| formula | symmetry | case | expt. | method | result |
|---|---|---|---|---|---|
| La2YO2 | I4/mmm, #139 | under uniaxial strain of +3.6% in the [100] direction | - | MS-PBEl | electronic DOS in a window of about ±0.2 eV centered on the Fermi energy 1.121 states/eV per atom |
| ScPtPd2 | P4/mmm, #123 | - | - | AM05 | electronic DOS in a window of about ±0.2 eV centered on the Fermi energy 0.781 states/eV per atom; mean magnitude of the group velocity on the Fermi surface 3.527 10⁵ m/s |
| Mn6GaGe | P-6m2, #187 | - | - | HSE06 | electronic DOS in a window of about ±0.2 eV centered on the Fermi energy 0.487 states/eV per atom; spin polarization near the Fermi level -52.61 %; largest atomic spin magnetic moment 4.296 μ_B |
| Ti6Ge2Pt | P-62m | - | - | r²SCAN | electronic DOS in a window of about ±0.2 eV centered on the Fermi energy 0.886 states/eV per atom; VRH shear modulus G 67.19 GPa; polycrystalline Young's modulus (Hill) 174.6 GPa; c11 244.1 GPa; c12 99.19 GPa; c13 118.2 GPa |
| TaIr3 | I4/mmm, #139 | - | - | r2SCAN+D3(BJ) | electronic DOS in a window of about ±0.2 eV centered on the Fermi energy 0.505 states/eV per atom; total energy with respect to the Pm-3m structure 80.37 meV per atom |
| Co5Pd | P-3m1, #164 | - | - | N12 | electronic DOS in a window of about ±0.2 eV centered on the Fermi energy 1.170 states/eV per atom; spin polarization near the Fermi level -73.34 %; largest atomic spin magnetic moment 1.667 μ_B |
| OsRhPtNi | Pmmm, #47 | - | - | AM05 | electronic DOS in a window of about ±0.2 eV centered on the Fermi energy 1.474 states/eV per atom; mean magnitude of the group velocity on the Fermi surface 3.035 10⁵ m/s |
| TaPt4Ni4 | I4/mmm, #139 | - | - | HSE06 | electronic DOS in a window of about ±0.2 eV centered on the Fermi energy 0.288 states/eV per atom; spin polarization near the Fermi level 5.54 %; largest atomic spin magnetic moment 1.238 μ_B |
| B20 RhSn | - | - | - | HSEsol | electronic DOS in a window of about ±0.2 eV centered on the Fermi energy 0.180 states/eV per atom |
| W2CoIrSi2 | R-3m, #166 | in the unit cell of W2CoNiSi2 | - | r²SCAN | electronic DOS in a window of about ±0.2 eV centered on the Fermi energy 0.513 states/eV per atom |
| Zr2Ti2BiSb | I4mm | - | - | HSE06 | electronic DOS in a window of about ±0.2 eV centered on the Fermi energy 0.485 states/eV per atom; VRH shear modulus G 46.06 GPa; polycrystalline Young's modulus (Hill) 122.5 GPa; c11 165.8 GPa; c12 102.3 GPa; c13 92.02 GPa |
| AlCo2 | Fd-3m, #227 | - | - | r²SCAN | electronic DOS in a window of about ±0.2 eV centered on the Fermi energy 1.024 states/eV per atom; spin polarization near the Fermi level -53.22 %; largest atomic spin magnetic moment 1.753 μ_B |
| FePtAl | P63/mmc, #194 | - | - | LAK | electronic DOS in a window of about ±0.2 eV centered on the Fermi energy 0.492 states/eV per atom; spin polarization near the Fermi level -45.29 %; largest atomic spin magnetic moment 3.245 μ_B |
| TmMn2Ge2 | I4/mmm | - | ordered moment = 6.63 μB (polycrystal, for Tm, 2 K, neutron powder diffraction) | HSE06 | electronic DOS in a window of about ±0.2 eV centered on the Fermi energy 0.371 states/eV per atom; spin polarization near the Fermi level -30.97 %; largest atomic spin magnetic moment 3.601 μ_B |
| MnB | Cmcm | - | - | r2SCAN+SOC | electronic DOS in a window of about ±0.2 eV centered on the Fermi energy 0.294 states/eV per atom; largest atomic spin magnetic moment 2.183 μ_B; maximum absolute site-resolved orbital moment m_orb 0.015 μ_B |
| B2 CoGa | Pm-3m, #221 | under biaxial strain of +0.75% in the (111) plane | - | AM05 | electronic DOS in a window of about ±0.2 eV centered on the Fermi energy 0.710 states/eV per atom; mean magnitude of the group velocity on the Fermi surface 2.653 10⁵ m/s; strain energy 1.639 meV per atom; average in-plane stress (tensile positive) 3.010 GPa |